Simulation summary

GaCl3 (C2/m)
functional: hybrid DFT (HSE06)
calculated energy gap: 5.61 eV

Ni2In-type europium(II) hydride
functional: hybrid DFT (HSE06)
calculated energy gap: 0.16 eV
measured: EuH2 (Pnma): band gap 1.85 eV (optical absorption)

Na2CaCuBr5 (Cmc2_1)
functional: hybrid DFT (HSE06)
calculated energy gap: 3.64 eV

LiGd(CN2)2 (P2_1/m)
functional: hybrid DFT (HSE06)
calculated energy gap: 4.31 eV